r2SCAN+U run on MnFe₂O₄ [R3̄, rhombohedral] finished: formation energy = -1.74 eV/atom; vs experiment: MnFe2O4 (spinel, Fd-3m): formation enthalpy = -292.8 kcal/mol, or -1.814 eV/atom (298 K, galvanic cell EMF)
r²SCAN run on BaWF₈ [P2₁/c, monoclinic] finished: formation energy = -3.31 eV/atom
r²SCAN run on Rh₂PdSi₃ [P6̄2m, hexagonal] finished: formation energy = -0.58 eV/atom
r2SCAN+rVV10 run on La2SnO4 [I4/mmm] finished: formation energy = -2.85 eV/atom
PBEsol run on A15 Nb₃Al finished: formation energy = -0.18 eV/atom; vs experiment: formation enthalpy = -77 kJ/mol (powder, 298 K, Knudsen effusion vapour pressure)
r²SCAN run on LaCu₃O₆ [P31m, trigonal] finished: formation energy = -1.42 eV/atom
r²SCAN run on Li₂S [P3̄m1, trigonal] finished: formation energy = -1.38 eV/atom; vs experiment: Li2S (Fm-3m): formation enthalpy = -445.6 kJ/mol, or -1.5394 eV/atom
r²SCAN run on KNaNpO₃ [P1̄, triclinic] finished: formation energy = -2.65 eV/atom